Simulation summary

| crystal | symmetry | case | theory | volume [Å3/atom] | observed |
|---|---|---|---|---|---|
| B2 SrO | - | - | vdW-DF-cx | 14.7 | SrO (Fm-3m): volume = 17.18 Å³/atom (diffraction) |
| TiPt2S3Se3 | Cm | - | rVV10 | 21.2 | - |
| tetragonal Hg4SSe2Te | I-42m | - | HSE06 | 29.9 | - |
| CaF2-type NiSi2 | - | +1% [110] uniaxial strain | vdW-DF2 | 14.8 | unstrained NiSi2 (Fm-3m): volume = 13.17 Å³/atom (diffraction) |
| trigonal Al6As5Sb | P3m1 | - | PET-OMat-S+D3(BJ) (machine-learned potential) | 23.8 | - |
| cubic RhBiSe | P2_13 | - | r2SCAN | 21.2 | - |
| monoclinic Sr2CaIn2As4 | C2/m | - | r2SCAN | 29.2 | - |
| triclinic RbLi2BiBr3Cl3 | P1 | - | PBEsol | 31.4 | - |
| rhombohedral Ta2CoAl3 | R-3m | - | HSE06 | 14.5 | - |
| rhombohedral VFeF6 | R-3 | under biaxial strain of +1% in the (0001) plane | HSE12 | 13.6 | - |
| trigonal Al2In2P3As | P3m1 | - | HSE06 | 23.6 | - |
| monoclinic HfPt2S3Se3 | Cm | - | rVV10 | 22.1 | - |